Computed values

| formula | symmetry | case | method | remark | result | experimental value |
|---|---|---|---|---|---|---|
| SrRhSi6 | P4/mmm | - | PBEsol | - | minimum optical phonon frequency ω_min at the Γ point (imaginary modes negative) 100.1 1/cm; basal-plane resistivity due to electron-phonon scattering at 300 K 11.33 μΩ·cm; phonon-induced electrical resistivity in the c direction at 300 K 81.90 μΩ·cm; e-ph coupling constant 0.284; electronic mean free path at T = 300 K 15.55 nm | - |
| ordered Sc2TiMg0.5Zn0.5N | I4/mmm | - | HISS | - | atomic volume 16.2 Å³/atom | - |
| ordered Ga0.8Al0.2P0.4Sb0.6 | R3m | cell parameters taken from Ga4AlP2As3 | LDA | - | DOS near EF (about ±0.2 eV) 0.048 states/eV per atom | - |
| ordered In0.5Al0.5S | C2 | - | r2SCAN | - | formation energy per atom -0.93 eV/atom | - |
| cobaltous sulfide | F-43m | - | r2SCAN | - | atomic volume 14.9 Å³/atom | CoS (P63/mmc): volume = 12.66 Å³/atom (diffraction) |
| disilicon hexabromide | R-3 | at 4 gigapascals | r2SCAN+D3(BJ) | - | minimum optical phonon frequency ω_min at the Γ point (imaginary modes negative) 46.15 1/cm | - |
| thortveitite-type cadmium pyrovanadate | - | - | LDA | - | theoretical Eg 2.38 eV | - |
| SrIn2Se4 | I422 | - | r2SCAN | - | static dielectric constant κ 12.7 | - |
| titanium monosulphide | P63/mmc | - | r2SCAN | without LO-TO splitting | ω_max(Γ) 344 1/cm | - |
| AgCuSn2 | P4/mmm | - | PBEsol | doubtful | DOS near EF (about ±0.2 eV) 0.351 states/eV per atom; Fermi-surface average of vF 9.590 10⁵ m/s | - |
| Pb6Se5Te | C2/m | - | HISS+SOC | - | theoretical Eg 0.30 eV | - |
| In6P4SbAs | Cm | - | r2SCAN | - | formation energy per atom -0.32 eV/atom | - |